DFT results

With DFT (LDA), we obtain for the neutral Se vacancy in a sheet of HfSe$_2$ (supercell of 36 atoms) an electron work function of 5.05 eV. With DFT-r2SCAN, we obtain for the (010) surface of ZrNb2CN2 (Immm) (6.7 Å film) an electron work function of 2.77 eV. With DFT (LDA), we obtain for a two-dimensional crystal of MoTaSe$_4$ (Cm) (3 ML) an electron work function of 5.83 eV. With DFT-r2SCAN, we obtain for a (110) slab of half-Heusler RuNbSb (F$\bar{4}$3m) (thickness t = 6.6 Å) an electron work function of 4.16 eV. With DFT-PBE, we obtain for a (001) slab of face-centered cubic Tc (thickness t = 15.5 Å) an electron work function of 4.54 eV. Measurements on Tc (P63/mmc) find a work function of 4.88 eV (polycrystal). Calculations on a (100) slab of ordered Zr$_{0.5}$Ti$_{0.5}$Si (Pmn2$_1$) (thickness t = 7.5 Å) with DFT-PBEsol yield an electron work function of 3.78 eV. With DFT-PBE, we obtain for the (010) surface of HfPdSi (Pnma) (7.8 Å film) an electron work function of 4.33 eV. With r²SCAN+SOC, we obtain for a (001) slab of W$_2$C (Pbcn) (thickness t = 10.4 Å) an electron work function of 3.97 eV. Measurements on W2C (phase not stated) find a work function of 4.58 eV (Richardson constant 190 A/cm2K2). Calculations on the (100) surface of LaAgCoGe2 (I-4m2) (4.2 Å film) with DFT-PBEsol yield an electron work function of 3.94 eV. With DFT-r2SCAN, we obtain for the (001) surface of Ag (Fm-3m) (10.3 Å film) an electron work function of 4.14 eV. Experiment gives it a work function of 4.64 eV (fcc, single crystal, (001) face). Calculations on a (0001) slab of AuMg$_3$ (with a thickness of about 8 Å) with DFT (LDA) yield an electron work function of 3.46 eV. Calculations on a (110) slab of B1 TiC (thickness t = 4.6 Å) with DFT-PBE yield an electron work function of 4.01 eV. As measured, the (110) surface of TiC (Fm-3m) has a work function of 3.7 eV ((110) face). Calculations on a (11$\bar{2}$0) slab of B8 AlAs (thickness t = 9.4 Å) with DFT-PBEsol yield an electron work function of 5.11 eV. With DFT (LDA), we obtain for a (0001) slab of In$_4$Li$_5$ (thickness ≈ 9 Å, indexed as {111} in the underlying cubic cell, Na substituted for the outermost Li) an electron work function of 2.43 eV. With DFT (LDA), we obtain for the (11-20) surface of TiMoNH (R3m) (5.9 Å film) an electron work function of 3.75 eV. With rSCAN, we obtain for a sheet of Nb4Se3S5 an electron work function of 6.04 eV. Calculations on a (001) slab of PtW (Pmma) (thickness t = 5.0 Å) with rev-vdW-DF2 yield an electron work function of 5.34 eV. With DFT-PBEsol, we obtain for a (001) slab of AlMnGe (approximately 12 Å thick, with Ga on the outermost Al sites) an electron work function of 4.83 eV. With DFT-r2SCAN, we obtain for a (100) slab of AlNi (C2/m) (thickness t = 16.0 Å) an electron work function of 4.52 eV. Measurements on AlNi (CsCl structure (B2), Pm-3m) find a work function of 4.81 eV ((110) face, photoemission low-energy cutoff). With DFT-r2SCAN, we obtain for a (11$\bar{2}$0) slab of Al$_3$Co$_3$Ti$_2$ (R3m) (thickness t = 6.9 Å) (remark: doubtful) an electron work function of 3.87 eV. Calculations on a (100) slab of NbTiSi$_4$ (Pmma) (thickness t = 7.1 Å) with DFT-PBEsol yield an electron work function of 4.52 eV. With DFT-PBE, we obtain for a (001) slab of FeB-type TiSi (thickness t = 9.9 Å) an electron work function of 4.08 eV. With DFT (LDA), we obtain for a Br dopant on a S site in a sheet of ordered AlSe$_{0.5}$S$_{0.5}$ (site fraction 1/8) (remark: doubtful) an electron work function of 4.03 eV. With DFT-r2SCAN, we obtain for a (001) slab of ordered Hf$_{0.2}$Ti$_{0.8}$N (I4/m) (thickness t = 4.3 Å) an electron work function of 2.38 eV. With DFT-PBE, we obtain for a (10-10) film of AlCu (about 7 Å thick ({211} on the underlying cubic axes), with Ru for the outermost Cu) an electron work function of 4.19 eV. Calculations on a (100) slab of Co$_5$Fe$_2$ (C2/m) (thickness t = 7.9 Å) with DFT (LDA) yield an electron work function of 4.14 eV. Calculations on a (11$\bar{2}$0) slab of Si$_2$CGe (R3m) (thickness t = 7.0 Å) with revPBE yield an electron work function of 4.58 eV. Calculations on a two-dimensional crystal of HfBaSe$_6$ with rVV10 (remark: doubtful) yield an electron work function of 5.70 eV. With DFT-PBE, we obtain for a (001) slab of TiN (thickness t = 8.4 Å) an electron work function of 2.74 eV. Experimentally, TiN (Fm-3m) has a work function of 4.7 eV. With DFT-PBE, we obtain for a (0001) slab of SnFe$_3$ (P6$_3$/mmc) (thickness t = 6.4 Å) an electron work function of 4.57 eV. With DFT-r2SCAN, we obtain for a (100) slab of VTiSi$_2$ (Immm) (thickness t = 5.1 Å) an electron work function of 4.10 eV. With PBE+D3(BJ), we obtain for a two-dimensional crystal of SnTiSe$_4$ (C2/m) (1 layer thick) an electron work function of 5.64 eV.